Calculated properties

vdW-DF-cx gives CdYAsSe in R3m a formation energy of -0.74 eV per atom.
HSE06 hybrid DFT gives InGaAs2 in Cm a calculated band gap of 0.64 eV. As measured, Ga0.5In0.5As (alloy, F-43m) has a band gap of 0.72 eV (polycrystal, 300 K, direct, n = 5e16 to 2.5e18 cm-3, photoconductivity).
r2SCAN meta-GGA predicts that Mg3CdSSeTe2 in Cm (pressurized to 4 GPa) has a volume of 27.2 Å³ per atom.
DFT (PBEsol) predicts that Mg$_{2}$GaSbN$_{4}$ in Pmn2$_{1}$ has a static dielectric constant of 9.9.
GW (G₀W₀@r2SCAN) gives Cs$_{3}$Bi$_{2}$Br$_{9}$ in P-3m1 (ε$_{biax}$ = -3% in the (0001) plane) (remark: doubtful: the step to a band edge, which was taken from another method's bands, may not hold here) a calculated band gap of 4.20 eV. When unstrained Cs3Bi2Br9 (layered vacancy-ordered triple perovskite, P-3m1) is measured, the optical gap is 2.58 eV (powder, 300 K, diffuse reflectance).
r2SCAN meta-GGA gives CuGeSbTe in R3m (remark: without LO-TO splitting) a highest zone-center phonon of 237 cm⁻¹.
r2SCAN+D3(BJ)-ATM predicts that LaLuCu2O2Te2 in P4mm has a formation energy of -2.01 eV per atom.
HISS gives Rh$_{3}$Co in Pm-3m (remark: doubtful; without LO-TO splitting) a highest zone-center phonon of 222 cm⁻¹.